orthorhombic ReO2: theory against experiment

Volume: calculated: r2SCAN meta-GGA 10.4 Å³/atom; DFT (PBEsol) 10.29 Å³/atom; DFT-LDA 10.09 Å³/atom; r2SCAN+rVV10 10.32 Å³/atom; DFT (PBE) 10.61 Å³/atom | lab: 10.41 Å³/atom (diffraction)